DFT results

We ran RPBE on the (100) surface of WP2 [C2/m] (14.8 Å film) and found that its calculated Eg is 0.00 eV. Experimentally, bulk WP2 (Cmc21) has a band gap of 0 eV (a metal, no gap). When a neutral vacancy on the Al sublattice (next to 1 As and 3 P) in Al₂AsP [R3m, rhombohedral] (biaxially strained by -1% in the (0001) plane ({111} in cubic notation), cell of 28 atoms, elemental reference states) is calculated with rSCAN (remark: doubtful: it includes the strain energy of another functional's geometry), the formation enthalpy is 5.53 eV.